First-principles data

We ran PBE+U on monoclinic Ag4CoO3 (space group Cc, monoclinic) and found that its net moment is 0.4 μB/atom.
We ran PBE on hexagonal Cr6CoCu (space group P-6m2, hexagonal) and found that its net moment is 0.1 μB/atom.
We ran PBE+U on orthorhombic NaFeHfO4 (space group Pmc2_1, orthorhombic) and found that its net moment is 0.0 μB/atom.
When fct CoPt is calculated with PBE, the net moment is 1.1 μB/atom. Experimentally, it has a net moment of 1.2 μB/atom.
When hexagonal VSSe (space group P-6m2, hexagonal) (-1% equibiaxial strain in (0001)) is calculated with r2SCAN+rVV10, the net moment is 0.3 μB/atom.
When monoclinic MgCuW2O8 (space group P2, monoclinic) is calculated with PBEsol, the net moment is 0.1 μB/atom.
When rhombohedral Co3Cu3Sn2 (space group R-3m, rhombohedral) is calculated with PBE, the net moment is 0.5 μB/atom.
We ran HSE06 on tetragonal SmSbTe (space group P4/nmm, tetragonal) ([110]–[001] shear strain: +0.75%) (remark: doubtful: the run may have ended in a false, metastable or unconverged electronic or spin state) and found that its net moment is 1.7 μB/atom.
We ran PBEsol on tetragonal MnIrGa2 (space group P4/mmm, tetragonal) and found that its net moment is 0.6 μB/atom.
When tetragonal La3FeAl2O9 (space group P4/mmm, tetragonal) is calculated with PBEsol, the net moment is 0.2 μB/atom.
We ran PBEsol on Co5Ni (space group P2/m) and found that its net moment is 1.5 μB/atom.
We ran r²SCAN on cubic Hf3CrN4 (space group Pm-3m, cubic) (at the lattice parameters of Hf3TiN4) and found that its net moment is 0.4 μB/atom.
When orthorhombic Co3NiAl2 (space group Amm2, orthorhombic) is calculated with PBEsol, the net moment is 0.6 μB/atom.
When orthorhombic LiFeZr2O6 (space group Pmm2, orthorhombic) (at p = 8 GPa) is calculated with r²SCAN, the net moment is 0.5 μB/atom.
We ran PBE+U on monoclinic LiCrF5 (space group P2_1/c, monoclinic) and found that its net moment is 0.0 μB/atom.
When monoclinic La2NiSnO6 (space group P2_1/c, monoclinic) (+1.5% (001) biaxial strain, out-of-plane dimension fixed) is calculated with r²SCAN, the net moment is 0.2 μB/atom.
When hexagonal Co5Pd2SiGe3 (space group P-6m2, hexagonal) (at p = 6 GPa) is calculated with PBE, the net moment is 0.3 μB/atom.
When tetragonal KCuMnS2 (space group I-4m2, tetragonal) is calculated with SCAN, the net moment is 1.0 μB/atom.
We ran PBEsol on rhombohedral Ga3V2As3 (space group R32, rhombohedral) and found that its net moment is 0.2 μB/atom.
We ran r2SCAN+rVV10 on trigonal TaMo3S5Se3 (space group P3m1, trigonal) (+3% (0001) biaxial strain, out-of-plane dimension fixed) (remark: doubtful: the run may have ended in a false, metastable or unconverged electronic or spin state) and found that its net moment is 0.0 μB/atom.
We ran PBEsol on FeCo3S8 (space group R-3) and found that its net moment is 0.2 μB/atom.
We ran PBE+U on rhombohedral SrMn2B2O7 (space group R32, rhombohedral) and found that its net moment is 0.7 μB/atom.
We ran PBEsol on rhombohedral RhCo (space group R-3m, rhombohedral) (-2% equibiaxial strain in (11-20)) and found that its net moment is 0.9 μB/atom.
When orthorhombic Fe4GaAlB4 (space group Cmmm, orthorhombic) is calculated with WC, the net moment is 0.5 μB/atom.
We ran PBEsol on a two-dimensional crystal of VTeSe and found that its net moment is 0.3 μB/atom.
We ran PBEsol on ilmenite-type MnSnO3 (-1.5% equibiaxial strain in (0001)) and found that its net moment is 0.0 μB/atom.
We ran PBE+U on tetragonal Rb3VF7 (space group P4/mbm, tetragonal) and found that its net moment is 0.1 μB/atom.
When ReSTe (space group P-6m2) is calculated with PBE+D3(BJ), the net moment is 0.1 μB/atom.
We ran PBE on HoBi (space group Fm-3m) (remark: not the ground state) and found that its net moment is 1.9 μB/atom.
When monoclinic Ag2CoSnO4 (space group C2/m, monoclinic) (spins antiparallel between neighbouring (110) planes) is calculated with PW91+U, the net moment is 0.0 μB/atom.
We ran r2SCAN+rVV10 on tetragonal RbCuMnN2 (space group P-4m2, tetragonal) (at p = 6 GPa) and found that its net moment is 0.6 μB/atom.
When rhombohedral KGdSeTe (space group R3m, rhombohedral) is calculated with PBE, the net moment is 1.8 μB/atom.